First-principles data

## NaCaGaH6 (space group Pc), no spin
r2SCAN results
formation enthalpy: -0.23 eV/atom

## KNiCrF6 (space group F-43m)
r²SCAN+U fit to orders, Monte Carlo results
T$_C$ from J$_{ij}$ fitted to energies of spin configurations: 100 K

## BaSO$_4$ (space group P2$_1$/c)
HSE06 results
formation enthalpy: -2.34 eV/atom
expt.: BaSO4 (barite, Pnma): formation enthalpy = -1465 kJ/mol, or -2.531 eV/atom (298 K)

## NaRu$_2$Si$_2$ (sodium ruthenium silicide) (space group I4/mmm)
r2SCAN results
V/N: 16.4 Å3/atom

## YWO4Cl (space group C2/m)
r2SCAN results
net magnetic moment μ: 0.00 Bohr magnetons per atom

## Ni$_3$GeTe$_2$ (space group P6$_3$/mmc)
PBE results
ρ: 7.26 g/cm^3
decomposition energy ΔE$_d$ (compound minus competing phases): -2 meV per atom
cohesion energy: 4.07 eV/atom
Fermi-level density of states: 0.61 per eV per atom
expt.: density = 7.89 g/cm³ (hexagonal, X-ray density)

## SrNBr (space group C2/m)
r2SCAN results
ρ: 3.87 g/cm^3
cohesion energy: 4.07 eV/atom
Fermi-level density of states: 0.212 per eV per atom

## NbICl (space group P-1)
r²SCAN+rVV10 results
net magnetic moment μ: 0.00 Bohr magnetons per atom

## MgZnPo2 (space group P-4m2)
HSE06 results
computed minimum direct band gap: 1.05 eV

## LaPtSi (lanthanum platinum silicide) (space group Imm2)
r2SCAN results
ρ: 9.58 g/cm^3
cohesion energy: 5.93 eV/atom
Fermi-level density of states: 0.416 per eV per atom

## Mg6RuO8 (space group Fm-3m)
r2SCAN results
V/N: 10.0 Å3/atom

## NaVO$_3$ (sodium vanadium oxide) (space group Cmcm)
r²SCAN+U results
V/N: 14.6 Å3/atom
expt.: NaVO3 (Cc): volume = 13.74 Å³/atom (diffraction)

## TlAuI$_4$ (thallium gold iodide) (space group P2$_1$/c)
r²SCAN+rVV10 results
net magnetic moment μ: 0.00 Bohr magnetons per atom

## TlReOCl$_4$ (space group C2/m)
r²SCAN+rVV10 results
net magnetic moment μ: 0.00 Bohr magnetons per atom

## Ba$_2$LaBiO$_6$ (barium lanthanum bismuth oxide) (space group Fm-3m), temperature: 1600
PET-MAD results
mean α$_L$ (300–1600 K) from uMLIP molecular dynamics: 12.3 ppm/K

## RuReBr$_2$Cl$_4$ (space group C2/m)
r2SCAN results
maximum atomic magnetic moment μ$_{max}$: 1.61 μ_B
saturation magnetisation μ_0M_s: 0.00 T
min(E$_{non}$-FM) − E$_{FM}$: -117 meV per magnetic atom